DFT results

| Compound | Space group | Method | Remark | Result | experiment |
|---|---|---|---|---|---|
| ZrSeS2 | #11 | r2SCAN+rVV10 | - | formation enthalpy -1.3 eV/atom | - |
| Cu3CaCsF12 | #166 | r²SCAN | - | formation enthalpy -2.3 eV/atom | - |
| PtLaP | #109 | PBE | - | magnetic moment 0.0 Bohr magnetons per atom | - |
| TlAc2Sb4 | #115 | r2SCAN+rVV10 | - | formation enthalpy -0.8 eV/atom | - |
| manganese monoxide | #31 | r2SCAN+U | - | atomic volume 14 Å^3/atom | MnO (Fm-3m): volume 10.97 Å³/atom (diffraction) |
| BiYbLi | #62 | HSE06 | - | calculated minimum direct band gap 0.40 eV | - |
| monoclinic Cu2GeS3 | Cc | HSE06 | - | calculated minimum direct band gap 1.24 eV | band gap 1.59 eV (exciton photoluminescence) |
| AgSc2SbTe2 | P3m1 | PBE | - | ρ 5.63 g/cm³; E_compound − E_competing phases 130 meV/atom; cohesive energy of the solid 3.81 eV/atom; electronic density of states at the Fermi level N(E_F) 0.076 per eV per atom | - |
| LaMn2AsF4 | Pmmm | HSE06 | - | Heyd–Scuseria–Ernzerhof (HSE06) energy gap E_g 0.67 eV | - |
| Mo3RbTe3 | #176 | r2SCAN+rVV10 | - | magnetic moment 0.0 Bohr magnetons per atom | - |
| Pd2ScSb | #225 | r2SCAN+rVV10 | - | calculated band gap E_g 0.0 eV | - |
| NaNO2 | Imm2 | r2SCAN+rVV10 | - | G 13 GPa; Young's modulus 35 GPa | - |
| RhRuCa | #63 | r²SCAN | - | maximum local magnetic moment 0.25 μB; J_s 0.08 T; spin polarization ratio at the Fermi energy (absolute value) 10 %; magnetic energy difference ΔE = E_other − E_FM (lowest-energy other order) 2 meV per magnetic atom | - |
| Mn3Rb4F11 | #123 | r2SCAN+U | the magnetic order is undecided | magnetic moment 0.2 Bohr magnetons per atom | - |
| CsYbBr3 | P4/mbm | PBE | - | magnetic moment 0.0 Bohr magnetons per atom | - |
| HfIrSn | P-62c | PBE | - | ρ 14.09 g/cm³; E_compound − E_competing phases -56 meV/atom; cohesive energy of the solid 6.33 eV/atom; electronic density of states at the Fermi level N(E_F) 0.43 per eV per atom | - |
| CuCa3Ba | #63 | PBE | - | atomic volume 39 Å^3/atom | - |
| UThO2N2 | #166 | r²SCAN | - | atomic volume 14 Å^3/atom | - |
| Sn5Sb2Te8 | I4/mmm | r2SCAN+rVV10 | - | ρ 6.42 g/cm³; E_compound − E_competing phases 38 meV/atom; cohesive energy of the solid 3.06 eV/atom; electronic density of states at the Fermi level N(E_F) 0.22 per eV per atom | - |
| potassium hexafluorostannate(IV) | #225 | PBE0 | - | formation enthalpy -2.8 eV/atom | - |
| Ca2CsBr5 | #140 | r2SCAN+rVV10 | - | ρ 4.04 g/cm³; E_compound − E_competing phases 34 meV/atom; cohesive energy of the solid 3.81 eV/atom | - |
| Nb9Rh | P4/mmm | PBE | - | calculated band gap E_g 0.0 eV | - |
| Li3RbBr4 | #121 | r²SCAN | - | formation enthalpy -1.8 eV/atom | - |
| Na2S3O10 | C2 | r²SCAN | - | r2SCAN high-frequency relative permittivity 1.94 | - |